Computed values

According to LDA, ZrPtS₂Se₂ in C2/m has a volume of 20.1 Å³/atom.

At the PET-OMat-S (machine-learned potential) level, ilmenite-type manganese metastannate in R3̄ (-1.5% (0001) biaxial strain) shows a volume of 12.4 Å³/atom. Experiment gives unstrained MnSnO3 (R-3) a volume of 12.02 Å³/atom (diffraction).

At the GGA-PBEsol level, RuNi₂Ga in Fm3̄m shows a volume of 12.0 Å³/atom.

According to GGA-PBEsol, ordered Sn₀.₅Ge₀.₅Te in R3̄m has a volume of 28.3 Å³/atom.

At the GGA-PBEsol level, Ba₂ScTaO₆ in Pmm2 shows a volume of 13.8 Å³/atom.

According to SevenNet-l3i5 (machine-learned potential), SbNbO₄ in Cmmm has a volume of 13.9 Å³/atom. Measurements on SbNbO4 (Pna21) find a volume of 13.47 Å³/atom (diffraction).

According to rigid-ion Morse (force field), ordered Sn₀.₅Si₀.₅O₂ in Cmmm has a volume of 10.1 Å³/atom.

According to GGA-PBE, Cd5Ga3 in Pmmm has a volume of 21.7 Å³/atom.

At the PBE+D3(BJ) level, LiBeAs in P4/nmm shows a volume of 13.7 Å³/atom. When LiBeAs (P4/nmm) is measured, the volume is 14.57 Å³/atom (diffraction).

According to optB88-vdW, ordered CdSe₀.₈Te₀.₂ in I4̄m2 has a volume of 31.2 Å³/atom.

At the SevenNet-0 (machine-learned potential) level, lead hafnium oxide in P4mm shows a volume of 14.6 Å³/atom. In the lab, PbHfO3 (Pbam) shows a volume of 13.97 Å³/atom (diffraction).

According to GGA-PBE, PbMo₃C₂Ge₂ in Cmm2 has a volume of 19.0 Å³/atom.

According to PET-OMAD-S+D3(BJ) (machine-learned potential), ordered Ba₀.₅Sr₀.₅TiO₃ in Amm2 (+1% (001) biaxial strain) has a volume of 12.1 Å³/atom.

At the GGA-PBEsol level, GeSi2C2Sn in P3m1 shows a volume of 15.5 Å³/atom.

According to r²SCAN, B2 FeCo has a volume of 11.4 Å³/atom. In experiments on it, the volume is 11.66 Å³/atom (diffraction).

At the GGA-PBEsol level, VNiCu in Imm2 shows a volume of 11.4 Å³/atom.